DFT results

Task: estimate the r²SCAN result for Se(S) (4-fold site) in MgTi4S8 (R-3m) (x_Se = 12.5%).
Answer: density of states within about 0.4 eV of the Fermi level 0.494 states/eV per atom

Q: What does r2SCAN+rVV10 give for Si(P) (next to 1 Al and 3 Ga) in Ga2AlBP4 (P3m1) (sublattice concentration 1/16)?
A: The substitution energy is 2.04 eV.

Task: estimate the r²SCAN result for Ti(Ni) in B2 NiAl (sublattice concentration 1/16).
Answer: density of states within about 0.4 eV of the Fermi level 0.480 states/eV per atom, spin polarisation near the Fermi level -5.15 %, net spin moment of the cell 2.37 μB and largest spin moment on one atom 1.022 μB

Q: What does optB88-vdW give for a (010) slab of IrSi (P21/c) (20.5 Å thick layer)?
A: The work function is 5.07 eV.
When IrSi (Pnma) is measured, the work function is 5.08 eV (photoemission in UHV).